Calculated properties

Compound & Symmetry & Method & Result & experimental value \\
\hline
Ca2V3O5 & P4_2, tetragonal & GGA-PBEsol & theoretical direct gap Eg^dir 0.60 eV & - \\
Li5V3O8 & C2/m, monoclinic & r²SCAN+U & theoretical direct gap Eg^dir 1.09 eV & - \\
Na2PtP2 & P2_1/c, monoclinic & HSE & theoretical direct gap Eg^dir 0.82 eV & - \\
Ba3MgTiSiO8 & Cm & r²SCANh & theoretical direct gap Eg^dir 6.12 eV; ρ 5.13 g/cc; energy above the convex hull of competing phases 46 meV per atom & - \\
AlHTe & Fdd2, orthorhombic & r²SCAN & theoretical direct gap Eg^dir 3.23 eV & - \\
AuGaCl4 & C2/m, monoclinic & HSE & theoretical direct gap Eg^dir 4.11 eV & - \\
LaZrPN4 & P2_1/m, monoclinic & HSE & theoretical direct gap Eg^dir 2.45 eV & - \\
Na2Ti3Cl8 & R3m, rhombohedral & r²SCAN+rVV10 & theoretical direct gap Eg^dir 0.44 eV & - \\
MgSc2S4 & Fd-3m, cubic & HSEsol & theoretical direct gap Eg^dir 2.53 eV; ρ 2.72 g/cc; energy above the convex hull of competing phases -5 meV per atom & band gap = 3.0 eV (powder, 300 K, optical) \\
Hg4O2BrF & Cc, monoclinic & HSE & theoretical direct gap Eg^dir 2.83 eV & - \\
NaPF6 & P4_2/mcm, tetragonal & HSE & theoretical direct gap Eg^dir 9.61 eV & - \\
TlIn2F7 & Cmmm & HSE & theoretical direct gap Eg^dir 5.49 eV; ρ 6.05 g/cc; energy above the convex hull of competing phases 9 meV per atom & - \\